With r²SCAN, we obtain for a 2D slab of Zr₂VWTe₈ (remark: not the ground state; doubtful) a max. atomic spin moment m_s of 1.863 μB.
Calculations on Cr₄ZrVC₄ (No. 12) with GGA-PBE yield an average of the 6 shortest interatomic distances from the Zr site of 2.254 Å.
Calculations on InGaAs2 (Pmmn) with PET-OMat-S (machine-learned potential) (remark: doubtful: it relaxed to a cell whose proportions differ from the given one's by over 8%) yield an average volume per atom of 25.8 Å^3/atom.
With SevenNet-0 (machine-learned potential), we obtain for TaNbN₂ (No. 156) an elastic modulus C44 of 27.41 GPa, a Poisson's ratio ν_H in the Hill approximation of 0.393, a polycrystalline P-wave velocity of 5.397 km s⁻¹, a shear sound speed (polycrystalline) of 2.266 km s⁻¹ and a Debye temperature (elastic) of 321.7 K.
Calculations on SrPbTi₂O₆ (No. 121) (using the SrCaTi₂O₆ cell parameters) with GGA-PBEsol yield a mean distance to the closest neighbouring atom of 2.064 Å and an average of the 8 shortest interatomic distances from the Pb site of 2.649 Å.
With GGA-PBEsol, we obtain for β-molybdenum disilicide (No. 180) ((0001)-plane biaxial strain: +1.2%) an a-axis length of 4.635 Å, a lattice parameter c of 6.529 Å, a mass density of 6.239 g/cc, a mean distance to the closest neighbouring atom of 2.549 Å, a shortest Si–X distance (X in the first shell) of 2.544 Å and a distance from Si to its farthest first-shell neighbor of 2.697 Å. Experimentally, unstrained MoSi2 (C40, hexagonal, P6222) has a density of 6.29 g/cm³ (X-ray). Experimentally, unstrained MoSi2 (CrSi2 type, P6222) has a = 4.605, c = 6.56 Å (low-temperature phase).
With LDA, we obtain for TiSi₂O₆ (No. 21) a theoretical E_g (direct) of 4.237 eV.
Calculations on WMo (No. 67) ((010)-plane biaxial strain: -2%) with MACE-MPA-0 (machine-learned potential) yield an energy difference ΔE with respect to the unstrained lattice of 22.74 meV/atom and an avg. in-plane stress (+ = tension) of -12.02 GPa.
With rigid-ion Morse (force field), we obtain for Mg₄ZnO₅ (No. 139) (remark: without LO-TO splitting) a highest-frequency Γ mode without LO–TO splitting of 683 cm⁻¹.
With MACE-MPA-0 (machine-learned potential), we obtain for ZrTiSi₂ (No. 11) ((001)-plane biaxial strain: +0.8%) an energy difference ΔE with respect to the unstrained lattice of 1.706 meV/atom and an avg. in-plane stress (+ = tension) of 2.080 GPa.
Calculations on Zr₂NbN₃ (No. 12) with GGA-PBEsol yield a theoretical band gap of 0.00 eV.
With PET-OMat-S (machine-learned potential), we obtain for PdPt2 (P-3m1) a formation energy of -0.03 eV per atom.
With r²SCAN, we obtain for Sc₄Al₃N₇ (No. 12) an effective mass of electrons of 0.38 m_e.
Calculations on a sheet of GaSe (+1% uniaxial strain along a shortest lattice vector) with r²SCAN yield a lowest ω_opt(Γ) (< 0 if imaginary) of 56.61 cm⁻¹.
Calculations on rutile tin dioxide (No. 136) (TiO2 (rutile) type input geometry) with GGA-PBEsol yield an average volume per atom of 12.2 Å^3/atom. In experiments on SnO2 (P42/mnm), the volume is 11.91 Å³/atom (diffraction).
Calculations on Zr₂CoCu (No. 6) with GGA-PBEsol yield an average volume per atom of 16.4 Å^3/atom.
Calculations on Cs2BrI (P4/mmm) with LDA (remark: doubtful) yield a m_h* (harmonic average over directions) of 1.260 m_e.
With PET-OMat-S (machine-learned potential), we obtain for In₄GaPAs₄ (No. 160) (-2.4% uniaxial deformation along [0001]) an energy difference ΔE with respect to the unstrained lattice of 4.479 meV/atom and a longitudinal stress in uniaxial tension (+) or compression (−) of -2.161 GPa.
Calculations on BaAg2S2 (P-3m1) with GGA-PBEsol (remark: doubtful) yield a ⟨ε_∞⟩ of 7.946 and a n_∞ (orientational average) of 2.819.
With r2SCAN+rVV10, we obtain for SnMoTe4 (P2/m) a formation energy of -0.10 eV per atom.
With B3LYP, we obtain for rutile hafnia a theoretical band gap of 5.83 eV. When HfO2 (monoclinic, P21/c) is measured, the band gap is 5.7 eV.
With r²SCAN, we obtain for LuPdGa₂ (No. 65) a theoretical band gap of 0.00 eV.
With PBE+D3(BJ), we obtain for WTiSSe₃ (No. 156) ((0001)-plane biaxial strain: -1.5%) an a-axis length of 3.264 Å, a lattice parameter c of 12.52 Å, a mass density of 7.196 g/cc, a mean distance to the closest neighbouring atom of 2.489 Å, a shortest Se–X distance (X in the first shell) of 2.516 Å and a distance from Se to its farthest first-shell neighbor of 2.542 Å.
Calculations on wurtzite aluminum phosphide with GGA-PBEsol yield a Hill shear modulus of 44.31 GPa, an E_VRH of 113.6 GPa, an elastic modulus C11 of 152.3 GPa, an elastic modulus C12 of 61.01 GPa and an elastic modulus C13 of 45.70 GPa.
Calculations on 2H-silicon carbide ((0001)-plane biaxial strain: -2%) with HSE06@PBE yield a theoretical E_g (direct) of 5.359 eV. In the lab, unstrained SiC (cubic, F-43m) shows a smallest direct gap of 6.0 eV (300 K).
With r²SCAN, we obtain for K₂Mn₂O₃F₂ (No. 12) a theoretical k-mesh bandgap (can be wider than the actual bandgap, values under 0.1 eV given as 0) of 0.00 eV.
With LAK, we obtain for Ba₂TiSnO₆ (No. 123) ((110)-plane biaxial strain: +3%) a theoretical band gap of 2.73 eV.
With GGA-PBE, we obtain for PtNi (No. 129) (using the RuNi cell parameters) a magnetization M of 0.42 Bohr magnetons per atom. In experiments on unstrained PtNi (disordered, Fm-3m), the saturation moment per atom is 0.25 μB (disordered, vibrating sample magnetometer).
Calculations on Cs₂PbO₃ (No. 36) (+2% uniaxial deformation along [001]) with AM05 yield a theoretical E_g (direct) of 1.301 eV.
Calculations on YP (yttrium phosphide) (No. 225) with GGA-PBEsol yield a Poisson's ratio ν_H in the Hill approximation of 0.225, a polycrystalline P-wave velocity of 6.198 km s⁻¹, a shear sound speed (polycrystalline) of 3.693 km s⁻¹ and a Debye temperature (elastic) of 434.5 K.
Calculations on SrCaRu2O6 (I-42m) (+2.4% biaxial strain in the (001) plane) with MACE-MPA-0 (machine-learned potential) yield an energy difference ΔE with respect to the unstrained lattice of 6.838 meV/atom and an avg. in-plane stress (+ = tension) of 3.719 GPa.
With PBE0, we obtain for Zn₆GaAl₃O₁₂ (No. 8) (-1% uniaxial deformation along [001]) a theoretical band gap of 3.91 eV.